HSE03 run on Ge₂SnSe₂Te (No. 44), +4.5% [001]/[100] shear strain (remark: doubtful: the step to a band edge, which was taken from another method's bands, may not hold here) finished: calculated direct gap Eg,dir = 0.325 eV
r2SCAN run on orthorhombic BaBr₂ finished: frequency of the lowest Γ-point optical mode (negative values denote imaginary frequencies) = 29.36 cm⁻¹, ⟨ε∞⟩ = 3.418, static refractive index n(0) averaged over directions = 1.849; vs measured: refractive index 1.75 (orthorhombic, at 589 nm)
r2SCAN run on Na₄FeNi₂O₆ (No. 12) finished: net spin moment = 0.31 Bohr magnetons per atom
MACE-MPA-0 (machine-learned potential) run on Hf2Ti2NbN5 (Imm2) finished: bulk modulus B0 = 262 GPa
r2SCAN run on ordered AlTe₀.₅S₀.₅ (No. 69) finished: mass density = 3.447 g/cm3, ⟨dNN⟩ = 2.566 Å, length of lattice vector a = 6.260 Å, cell parameter along the b axis = 11.21 Å, unit-cell parameter c = 11.74 Å, average distance from the Al site to its first coordination shell = 3.174 Å
PBEsol run on Hg₆S₅Se (No. 156) finished: mass density = 7.655 g/cm3, ⟨dNN⟩ = 2.556 Å, length of lattice vector a = 4.192 Å, unit-cell parameter c = 20.57 Å, average distance from the Hg site to its 4 nearest neighbors = 2.569 Å
LDA run on A15 Ta3Au (Pm-3n), +1.5% biaxial strain in the (001) plane finished: cell volume per atom = 17.3 Å3/atom; vs measured: unstrained Ta3Au (Pm-3n): volume 17.78 Å³/atom (diffraction)
MACE-MPA-0 (machine-learned potential) run on PtCo₂Ni (No. 156), -0.8% uniaxial deformation along [11̄00] finished: strain energy = 0.676 meV/atom, longitudinal stress in uniaxial tension (+) or compression (−) = -2.162 GPa
LAK run on ZrSiO₄ (No. 115), with the lattice vectors of ZrTiO₄ finished: me* = 0.31 mₑ
GFN1-xTB (tight binding) run on 2H-WSe₂ (No. 194), -0.8% uniaxial deformation along [11̄00] finished: strain energy = 0.679 meV/atom, longitudinal stress in uniaxial tension (+) or compression (−) = -1.438 GPa
optB88-vdW run on ScInGaN₃ (No. 44), +1.2% (001) biaxial strain finished: cell volume per atom = 14.4 Å3/atom
rev-vdW-DF2 run on MgSn₃O₄ (No. 99) finished: cell volume per atom = 17.9 Å3/atom
PET-MAD-S 1.6+D3(BJ) (machine-learned potential) run on ordered RbMg₀.₅Zn₀.₅F₃ (No. 123) finished: bulk modulus B0 = 80 GPa
rev-vdW-DF2 run on Sn3GeSe4 (Pm), +0.5% biaxial strain in the (001) plane finished: me* = 0.21 mₑ
LDA run on 4H-SiC (No. 186), biaxially strained by +1.5% in the (0001) plane, cell otherwise fixed finished: strain energy = 8.376 meV/atom, mean in-plane stress σ∥ (positive = tensile) = 8.885 GPa
PBE run on rhombohedral Al₄C₃ (No. 166), uniaxial ε_[11̄00] = +2.4%, ε⊥ = 0 (remark: doubtful) finished: me* = 0.33 mₑ
PBEsol run on NiPtO4, sheet, +1% biaxial strain in its plane finished: E_vac − E_VBM = 7.28 eV
LDA run on AlVC₂ (No. 156) (remark: doubtful: it includes the strain energy of another functional's geometry) finished: ΔHf = 0.18 eV per atom
PBEsol run on Ta2IrCo5 (Amm2) finished: ΔHf = -0.33 eV per atom
PBE+D3(BJ) run on ordered Hf₀.₇₅Zr₀.₂₅S₀.₇₅Se₁.₂₅ (No. 156), +1.2% (0001) biaxial strain finished: me* = 0.48 mₑ
PET-OMat-S (machine-learned potential) run on HfZrMo2N4 (P-6m2), +2% biaxial strain in the (0001) plane finished: cell volume per atom = 11.3 Å3/atom
PBEsol run on rock-salt KBr (Fm-3m) finished: ⟨ε∞⟩ = 2.631, static refractive index n(0) averaged over directions = 1.622, refractive index difference ne − no = 0.000; vs measured: electronic permittivity 2.36 (NaCl structure, 290 K), refractive index 1.559 (powder, at 589 nm, grain immersion)
PBEsol run on Rb₄HCl₃ (No. 123), -1% (100) biaxial strain finished: total (electronic + ionic) dielectric constant = 8.9
r2SCAN run on Nb₂CN (No. 166), +1.6% uniaxial deformation along [0001] finished: calculated energy band gap = 0.00 eV
PET-OMAD-S+D3(BJ) (machine-learned potential) run on Sn₃SSe₅ (No. 146) finished: bulk modulus B0 = 46 GPa
LDA run on Ti₂TaVSi₄ (No. 47) finished: DOS within ~0.2 eV of EF = 0.555 states/eV per atom
r2SCAN run on VNbO4 (Pc) finished: net spin moment = 0.33 Bohr magnetons per atom
vdW-DF-cx run on SbVS₄ (No. 194), non-spin-polarized finished: DOS within ~0.4 eV of EF = 0.648 states/eV per atom
r2SCAN run on Co₃PtSi₄ (No. 146) finished: DOS within ~0.2 eV of EF = 0.415 states/eV per atom
Stillinger-Weber (force field) run on Cd₇S₅Se₂ (No. 119) finished: cell volume per atom = 25.6 Å3/atom
PBE run on Sr2CaO3 (P-3m1), +2.4% biaxial strain in the (0001) plane, other dimensions held finished: ⟨dNN⟩ = 2.570 Å, shortest center-to-vertex distance in the Ca coordination polyhedron = 2.528 Å, first-shell Ca bond distance (max.) = 2.528 Å
PBEsol run on Pb2TeS (Ima2) finished: ΔHf = -0.28 eV per atom